DFT results

Th2Zn17-type Co17Y2, (10-11) facet, different surface termination by DFT (r2SCAN) -> surface energy 2.0 J/m²
Sn4Pd3 (C2/m), interstitial C (C_i) by DFT (r2SCAN) -> single-atom carbon binding energy in the host -3.31 eV, effective volume of one added carbon atom 8.2 Å3, change in total magnetization of the cell upon insertion of one C atom 0.00 Bohr magnetons
gamma-GeTe (Pnma) by HSE06+D3 -> calculated direct band gap 0.73 eV, calculated fundamental gap including spin–orbit effects 0.34 eV, D_calc 6.13 g/cc, energy above the convex hull of competing phases 8 meV per atom; vs measured: GeTe (R3m): density = 6.14 g/cm³; GeTe (distorted rock salt, R3m): band gap = 0.6 eV
Ba19In9N9 (C2/m) by DFT (r2SCAN) -> shear modulus μ 12 GPa, Young's modulus 30 GPa
ordered In1.5Ga0.5O3 (Ia-3), interstitial Na (Na_i) by a hydrogen-like model (on r²SCAN's band mass) (remark: a hydrogen-like estimate) -> donor CTL below the CB minimum 0.02 eV, depth of the defect's deepest level from the nearer band edge 0.02 eV
SnY2Te (I4_1/amd) by hybrid DFT (HSE06) -> calculated electronic band gap 0.0 eV
W2Be (I4/mcm), (001) surface by DFT (r2SCAN) -> electron work function 5.1 eV
BiIn2Ca (P4/mmm) by r²SCAN+rVV10 -> magnetic moment 0.0 Bohr magnetons per atom
Sr4Mg4ZnCo3P8O32 (P1) by r²SCAN+U (remark: the magnetic order is undecided) -> magnetic moment 0.1 Bohr magnetons per atom
Bi2Ag2Sr (P4/nmm), (103) facet by r²SCAN+rVV10 -> surface energy 0.7 J/m²
Ni16Ti6Si7 (Fm-3m) by DFT-PBEsol -> ⟨γ⟩_Wulff 2.526 J/m², fraction of the Wulff shape covered by the predominant {hkl} family 53 %, flatness of the Wulff construction 1, Wulff shape elongation 1, sphericity (Wulff construction) 0.97, energy of formation of a 5 nm nanocrystal -0.542 eV per atom
U2Al3Si (R-3m) by DFT (r2SCAN) -> formation enthalpy -0.3 eV per atom
Sc3Sb2Se (Immm), (103) facet by DFT (r2SCAN) -> electron work function 3.6 eV
Nd5Te7 (C2/m) by r²SCAN+rVV10 -> B0 52 GPa
ZrW2O8 (P213), Bi on Zr's site by the study of a defect (r²SCAN, against HSE06's band edges) -> defect formation energy E_f (EF at midgap, most favorable chemical potentials) 1.09 eV
Zn2SiO4 phase II, Al replacing Si (Al_Si) by r²SCAN, against HSE06's band edges -> acceptor ionization energy ΔEA from the valence band edge 1.63 eV, depth of the defect's deepest level from the nearer band edge 1.63 eV
Ag5Se3 (P-1), (101) facet by DFT (r2SCAN) -> electron work function 5.5 eV
SnAlCuSe4 (I-4) by DFT (r2SCAN) -> B0 39 GPa
VEr8Eu7Te16 (R-3m) by r²SCAN+rVV10 -> shear modulus μ 31 GPa, Young's modulus 77 GPa
Ho2CuSb4 (P-4m2) by r²SCAN+rVV10 -> Wulff shape elongation 1, flatness of the Wulff construction 1.093, fraction of the Wulff shape covered by the predominant {hkl} family 24 %, ⟨γ⟩_Wulff 0.99 J/m², energy of formation of a 5 nm nanocrystal -0.602 eV per atom, sphericity (Wulff construction) 0.97
FeZnLa2O6 (C2/m) by DFT (r2SCAN) -> magnetic moment 0.0 Bohr magnetons per atom
ZnTi4N2 (R-3m) by DFT (r2SCAN) -> ⟨γ⟩_Wulff 1.835 J/m², flatness of the Wulff construction 1.02, Wulff shape elongation 1, sphericity (Wulff construction) 0.88, energy of formation of a 5 nm nanocrystal -1.063 eV per atom
Mo3CsS3 (P6_3/m), (31-40) facet by DFT (r2SCAN) -> surface energy 0.2 J/m²
Pd13Cu3S7 (R3m) by RPBE (remark: −0.48 eV on another face) -> hydrogen adsorption energy calculated with the RPBE functional -0.15 eV